According to GGA-PBEsol, trigonal C6Ta3Ti2W [P-3m1] (-0.5% uniaxial strain along [11-20]) has a volume of 10.5 Å3/atom.
At the HSE level, orthorhombic Cu4La3Pd4 [Immm] (+1% uniaxial strain along [100]) shows a volume of 19.9 Å3/atom.
According to r²SCAN, monoclinic ordered CsCuCdSe1.5S0.5 [Cm] (+2.25% uniaxial strain along [100]) has a volume of 29.6 Å3/atom.
According to PET-OMat-S (machine-learned potential), Sc3InN4 [Pm-3m] has a volume of 11.9 Å3/atom.
At the SevenNet-l3i5 (machine-learned potential) level, trigonal Cr2InLuO8 [P-3m1] shows a volume of 18.1 Å3/atom.
At the CHGNet 0.3.0 (machine-learned potential) level, monoclinic BCW4 [P2/c] (+0.75% biaxial strain in the (100) plane) shows a volume of 13.1 Å3/atom.
At the MACE-MPA-0 (machine-learned potential) level, tetragonal CCoLa2Mg [P4/mmm] (at 2 GPa) shows a volume of 21.2 Å3/atom.
At the optB88-vdW level, orthorhombic BC5Cl2MnO5 [Fdd2] (at 1 GPa) shows a volume of 14.6 Å3/atom. As measured, BC5Cl2MnO5 (Fdd2) at ambient pressure has a volume of 17.30 Å³/atom (173 K, diffraction).
At the r²SCAN level, orthorhombic AsPSnZn [I212121] (+1.2% uniaxial strain along [100]) shows a volume of 24.0 Å3/atom.
At the HSE level, orthorhombic Co4Fe5Si3 [Imm2] shows a volume of 11.4 Å3/atom.
At the GGA-PBEsol level, tetragonal GeO4Zr [I41/amd] shows a volume of 11.7 Å3/atom. As measured, GeO4Zr (I41/a) has a volume of 10.41 Å³/atom (diffraction).
According to r²SCAN, triclinic GaO4Ta [P1] has a volume of 10.8 Å3/atom.